PBEsol run on GaTi3C [Pm-3m] finished: Poisson's ratio ν_H in the Hill approximation = 0.237, polycrystalline P-wave velocity = 7.559 km s⁻¹, polycrystalline transverse sound velocity = 4.437 km s⁻¹, θ_D from the mean sound velocity = 608.0 K
SG4 run on Hf3Al [Pm-3n] finished: Poisson's ratio ν_H in the Hill approximation = 0.274, polycrystalline P-wave velocity = 4.111 km s⁻¹, polycrystalline transverse sound velocity = 2.294 km s⁻¹, θ_D from the mean sound velocity = 280.0 K
WC run on perovskite TaKO3, starting from the Pm-3m structure finished: Poisson's ratio ν_H in the Hill approximation = 0.238, polycrystalline P-wave velocity = 7.304 km s⁻¹, polycrystalline transverse sound velocity = 4.281 km s⁻¹, θ_D from the mean sound velocity = 605.4 K; vs measured: Poisson's ratio 0.27, Debye temperature 594 K (cubic perovskite, from elastic constants, low-temperature limit)
LDA run on TiFe2Si [Fm-3m] finished: Poisson's ratio ν_H in the Hill approximation = 0.248, polycrystalline P-wave velocity = 8.208 km s⁻¹, polycrystalline transverse sound velocity = 4.750 km s⁻¹, θ_D from the mean sound velocity = 708.1 K
LDA run on PbPd7 [Fm-3m] finished: Poisson's ratio ν_H in the Hill approximation = 0.390, polycrystalline P-wave velocity = 4.489 km s⁻¹, polycrystalline transverse sound velocity = 1.907 km s⁻¹, θ_D from the mean sound velocity = 260.0 K
HSE06 run on Al4Ni3Pt [Im-3m] finished: Poisson's ratio ν_H in the Hill approximation = 0.329, polycrystalline P-wave velocity = 5.813 km s⁻¹, polycrystalline transverse sound velocity = 2.932 km s⁻¹, θ_D from the mean sound velocity = 421.2 K
HSE06 run on Ag2TlCsBr4 [I222] finished: Poisson's ratio ν_H in the Hill approximation = 0.364, polycrystalline P-wave velocity = 1.470 km s⁻¹, polycrystalline transverse sound velocity = 0.679 km s⁻¹, θ_D from the mean sound velocity = 67.46 K
HSE06 run on AlCr4Mo [F-43m] finished: Poisson's ratio ν_H in the Hill approximation = 0.313, polycrystalline P-wave velocity = 7.384 km s⁻¹, polycrystalline transverse sound velocity = 3.851 km s⁻¹, θ_D from the mean sound velocity = 553.9 K
r2SCAN run on spinel Co3Se4 finished: Poisson's ratio ν_H in the Hill approximation = 0.345, polycrystalline P-wave velocity = 4.908 km s⁻¹, polycrystalline transverse sound velocity = 2.390 km s⁻¹, θ_D from the mean sound velocity = 312.4 K
PBEsol run on Rb3RhH6 [Fm-3m] finished: Poisson's ratio ν_H in the Hill approximation = 0.249, polycrystalline P-wave velocity = 3.452 km s⁻¹, polycrystalline transverse sound velocity = 1.996 km s⁻¹, θ_D from the mean sound velocity = 261.7 K
PBEsol run on BaSiCl6 [Fm-3m] finished: Poisson's ratio ν_H in the Hill approximation = 0.361
N12 run on MgNbFeAl [F-43m] finished: Poisson's ratio ν_H in the Hill approximation = 0.334, polycrystalline P-wave velocity = 6.031 km s⁻¹, polycrystalline transverse sound velocity = 3.009 km s⁻¹, θ_D from the mean sound velocity = 414.2 K
PBEsol run on RuPd3 [Pm-3m] finished: Poisson's ratio ν_H in the Hill approximation = 0.317, polycrystalline P-wave velocity = 5.486 km s⁻¹, polycrystalline transverse sound velocity = 2.839 km s⁻¹, θ_D from the mean sound velocity = 390.7 K
HSE06 run on Rh3Ti5 [Im-3m] finished: Poisson's ratio ν_H in the Hill approximation = 0.420, polycrystalline P-wave velocity = 5.472 km s⁻¹, polycrystalline transverse sound velocity = 2.027 km s⁻¹, θ_D from the mean sound velocity = 279.2 K
PBEsol run on Ga2Ir3Zr [P4/mmm], under 5 GPa pressure finished: Poisson's ratio ν_H in the Hill approximation = 0.333, polycrystalline P-wave velocity = 5.046 km s⁻¹, polycrystalline transverse sound velocity = 2.524 km s⁻¹, θ_D from the mean sound velocity = 345.2 K
HSE06 run on Pd3W [Pm-3n] finished: Poisson's ratio ν_H in the Hill approximation = 0.353, polycrystalline P-wave velocity = 5.043 km s⁻¹, polycrystalline transverse sound velocity = 2.401 km s⁻¹, θ_D from the mean sound velocity = 326.3 K
WC run on AuCr3 [Pm-3n] finished: Poisson's ratio ν_H in the Hill approximation = 0.483, polycrystalline P-wave velocity = 4.910 km s⁻¹, polycrystalline transverse sound velocity = 0.897 km s⁻¹, θ_D from the mean sound velocity = 130.6 K
HSE06 run on Ta7Ge [Pm-3] finished: Poisson's ratio ν_H in the Hill approximation = 0.280, polycrystalline P-wave velocity = 4.661 km s⁻¹, polycrystalline transverse sound velocity = 2.579 km s⁻¹, θ_D from the mean sound velocity = 327.5 K
r2SCAN run on ZrK2PoO6 [Fm-3m] finished: Poisson's ratio ν_H in the Hill approximation = 0.226, polycrystalline P-wave velocity = 7.072 km s⁻¹, polycrystalline transverse sound velocity = 4.208 km s⁻¹, θ_D from the mean sound velocity = 575.4 K
HSE06 run on NiLuLiSi [F-43m] finished: Poisson's ratio ν_H in the Hill approximation = 0.259, polycrystalline P-wave velocity = 4.921 km s⁻¹, polycrystalline transverse sound velocity = 2.809 km s⁻¹, θ_D from the mean sound velocity = 383.1 K
LDA run on CoRhMnGe [F-43m] finished: Poisson's ratio ν_H in the Hill approximation = 0.350, polycrystalline P-wave velocity = 5.881 km s⁻¹, polycrystalline transverse sound velocity = 2.825 km s⁻¹, θ_D from the mean sound velocity = 411.4 K
r2SCAN run on spinel Al2CdO4, under 4 GPa pressure finished: Poisson's ratio ν_H in the Hill approximation = 0.349, polycrystalline P-wave velocity = 7.656 km s⁻¹, polycrystalline transverse sound velocity = 3.691 km s⁻¹, θ_D from the mean sound velocity = 567.2 K
PBEsol run on Ta [Fd-3m] finished: Poisson's ratio ν_H in the Hill approximation = 0.357, polycrystalline P-wave velocity = 4.248 km s⁻¹, polycrystalline transverse sound velocity = 2.002 km s⁻¹, θ_D from the mean sound velocity = 254.7 K; vs measured: Ta (Im-3m): Poisson's ratio 0.34 (polycrystal, annealed, commercial purity), longitudinal speed of sound 4.16 km/s (polycrystal), transverse speed of sound 2.09 km/s (polycrystal), Debye temperature 245 K (representative value)
PBEsol run on Cu3Ni4LuO12 [Im-3] finished: Poisson's ratio ν_H in the Hill approximation = 0.330, polycrystalline P-wave velocity = 6.915 km s⁻¹, polycrystalline transverse sound velocity = 3.481 km s⁻¹, θ_D from the mean sound velocity = 558.9 K